* ZrSSe (space group #156): HSE06+D3(BJ) computed band gap E$_g$ 1.06 eV [expt.: ZrSSe (P-3m1): band gap = 1.46 eV (single crystal, n-type, approximate)]
* GeSe (space group #216): rev-vdW-DF2 V/N 31.2 A^3/atom [expt.: GeSe (Pnma): volume = 22.57 Å³/atom (diffraction)]
* Na$_2$O (space group #62), +1% uniaxial strain parallel to [100]: GGA-PBE V/N 13.8 A^3/atom [expt.: unstrained Na2O (Fm-3m): volume = 14.25 Å³/atom (diffraction)]
* SnRu$_2$SeS$_2$ (space group #7), +2% biaxial strain in (010), no Poisson relaxation: SevenNet-0+D3(BJ) (machine-learned potential) E$_{strain}$ 9.544 meV/atom, average in-plane normal stress (+ tensile, − compressive) 4.247 GPa
* bcc Li: AM05 average DOS within approximately ±0.2 eV of the Fermi level 0.481 states/eV per atom, mean magnitude of the group velocity on the Fermi surface 8.409 10⁵ m/s
* ordered W$_{0.6}$Mo$_{0.4}$Si$_2$ (space group #12), +2% uniaxial strain parallel to [010]: GGA-PBE average DOS within approximately ±0.4 eV of the Fermi level 0.129 states/eV per atom
* hcp Zn (space group #194): MACE-MPA-0 (machine-learned potential) bulk elastic modulus 55 GPa [expt.: bulk modulus = 59 GPa]
* anatase-type SnO$_2$, +3% uniaxial strain parallel to [001]: PBE0@PBE computed direct band gap 4.494 eV [expt.: unstrained SnO2 (rutile, P42/mnm): band gap = 3.5 eV]
* Sr2Hg4TlIn (space group R-3m), -1.2% uniaxial strain along [0001]: MACE-MPA-0 (machine-learned potential) V/N 28.4 A^3/atom
* hunchunite (PbAu$_2$), ε$_{biax}$ = +3.6% in the (110) plane: SevenNet-0 (machine-learned potential) E$_{strain}$ 10.90 meV/atom, average in-plane normal stress (+ tensile, − compressive) 2.172 GPa
* ZnAg$_2$O$_2$ (space group #14): vdW-DF-cx formation energy per atom -0.64 eV per atom
* ordered Ga$_{0.25}$Al$_{0.75}$N (space group #8), ε$_{biax}$ = -1% in the (001) plane: GGA-PBEsol cell parameter a 11.33 Å, cell parameter along the b axis 3.099 Å, c-axis lattice parameter 5.433 Å, volumetric mass density 4.066 g cm⁻³, mean distance to the closest neighbouring atom 1.889 Å, shortest center-to-vertex distance in the Al coordination polyhedron 1.876 Å
* LaLiP$_2$O$_7$ (space group #119): GGA-PBE (remark: doubtful) average DOS within approximately ±0.4 eV of the Fermi level 0.042 states/eV per atom
* columbite TiO$_2$, ε$_{biax}$ = +1.5% in the (010) plane: PET-MAD-S 1.6 (machine-learned potential) V/N 10.4 A^3/atom [expt.: unstrained TiO2 (P42/mnm): volume = 10.39 Å³/atom (300 K, diffraction)]
* SrGa2Zn2 (space group Imm2): DFT-LDA average DOS within approximately ±0.2 eV of the Fermi level 0.357 states/eV per atom
* Fe$_3$Si (space group #221): GGA-PBEsol average DOS within approximately ±0.2 eV of the Fermi level 0.883 states/eV per atom, mean magnitude of the group velocity on the Fermi surface 2.112 10⁵ m/s, spin polarization ratio near the Fermi energy -50.43 %, largest on-site spin moment 2.031 μB [expt.: Fe3Si (DO3 ordered, Fm-3m): ordered moment = 1.35 μB (for Fe, polarized neutron diffraction)]